| Crystal | Space group | Theory | Volume [Å³/atom] | measured |
|---|---|---|---|---|
| Nb | Cccm | r2SCAN+SOC | 18.5 | Nb (Im-3m): volume 18.07 Å³/atom (diffraction) |